Simulation summary

* NiAs-type BaO, -2% biaxial strain in the (11-20) plane: r2SCAN meta-GGA (remark: without LO-TO splitting) top zone-centre optical mode 444 cm⁻¹ [experiment: unstrained BaO (Fm-3m): highest zone-centre phonon = 146 cm⁻¹ (infrared TO mode)]
* BaAg3In (I4mm): r²SCAN+SOC formation enthalpy -0.25 eV per atom
* Mg4Ba2Se5S (No. 5): HSE06 hybrid DFT computed Eg 2.48 eV
* TiCsO6Br (No. 149): r²SCAN+D3(BJ) static relative permittivity 10.7
* Al4In2N3As3 (No. 156): vdW-DF2 DOS within ~0.4 eV of EF 0.114 states/eV per atom
* Ti3ZrS8 (No. 166): rVV10 formation enthalpy -1.48 eV per atom
* InNaAg2I4 (No. 10), on the lattice of K2NaInI4: HSE06 hybrid DFT computed Eg 2.67 eV
* CdZn2S3 (I-4m2), +3% biaxial strain in the (001) plane: r2SCAN meta-GGA a-axis lattice constant 4.019 Å, lattice constant c 16.19 Å, calculated density 4.310 g/cc, average nearest-neighbor distance 2.394 Å, minimum distance from Zn to its nearest neighbors 2.366 Å, longest Zn bond length in the first coordination shell 2.367 Å
* zinc blende ZnO: r2SCAN meta-GGA a-axis lattice constant 4.564 Å, calculated density 5.686 g/cc, average nearest-neighbor distance 1.976 Å, minimum distance from Zn to its nearest neighbors 1.976 Å, longest Zn bond length in the first coordination shell 1.976 Å [experiment: a = 4.47 Å (zinc-blende); ZnO (P63mc): density = 5.61 g/cm³ (bulk)]
* Zr2N2O (No. 12): AM05 formation enthalpy -2.26 eV per atom
* MgHf2C (R3m): SCAN cell volume per atom 17.9 A^3/atom
* Ta2NiAl3 (P63/mmc): mBEEF DOS within ~0.4 eV of EF 0.408 states/eV per atom
* InYOSe2 (No. 129): TASK computed Eg 1.59 eV
* PtLa2O2 (No. 139): GGA-PBEsol (remark: without LO-TO splitting) top zone-centre optical mode 465 cm⁻¹
* NaLi2MoF6 (R-3), +3% uniaxial strain along [0001]: GGA-PBEsol cell volume per atom 12.2 A^3/atom
* LiCuInAlTe2S2 (P1): revPBE0 polycrystalline shear wave velocity 2.203 km s⁻¹, θD from the mean sound velocity 248.7 K
* PtBaSe (No. 194), on the lattice of BaPtTe: DFT-LDA computed Eg 0.00 eV
* ZrMgN2 (No. 62), on the lattice of MgTiN2: r²SCAN+rVV10 computed Eg (direct) 1.669 eV
* Ca2AlNO2 (Cmc21): SevenNet-l3i5 (machine-learned potential) formation enthalpy -2.30 eV per atom
* BeZnSe2 (Pna21): r2SCAN meta-GGA a-axis lattice constant 6.585 Å, b lattice parameter 7.651 Å, lattice constant c 6.283 Å, calculated density 4.875 g/cc, average nearest-neighbor distance 2.289 Å, mean bond length at the Zn site for 4-fold coordination 2.448 Å
* MgRbSb (No. 129), at 0.5 GPa: DFT-LDA lowest ω_opt(Γ) (< 0 if imaginary) 64.66 cm⁻¹
* MgGeO3 (No. 12): DFT-LDA direction-averaged hole mass mh (harmonic mean) 2.801 m₀
* SnSi3 (No. 115), at 2 GPa: MS0 cell volume per atom 22.9 A^3/atom
* Cu3Au-type InNi3, -2.4% uniaxial strain along [001]: PBEsol+DMFT largest screened d-shell local moment in the paramagnetic phase 0.221 μB, largest instantaneous d-shell magnetic moment 1.005 μB, quasiparticle mass renormalization 1.895
* KNa2PS4 (No. 121): GGA-PBEsol C44 9.50 GPa
* TlTeS (No. 1), +1.5% biaxial strain in the (001) plane: MS1 computed Eg 1.20 eV
* HfSi2GeO8 (No. 35): DD-r²SCANH computed Eg (direct) 5.941 eV
* AlCuPdIr (No. 216): WC cell volume per atom 13.3 A^3/atom
* Ag5Sr (No. 216): GGA-PBEsol DOS within ~0.4 eV of EF 0.450 states/eV per atom
* ZrPt2Ge3 (Pm): PET-OMat-S (machine-learned potential) (remark: doubtful: it relaxed to a cell whose proportions differ from the given one's by over 8%; without LO-TO splitting) top zone-centre optical mode 217 cm⁻¹
* AlPdMg5 (No. 123): r2SCAN meta-GGA cell volume per atom 20.3 A^3/atom
* RhAsSe (No. 198): PET-MAD-S 1.6 (machine-learned potential) cell volume per atom 17.7 A^3/atom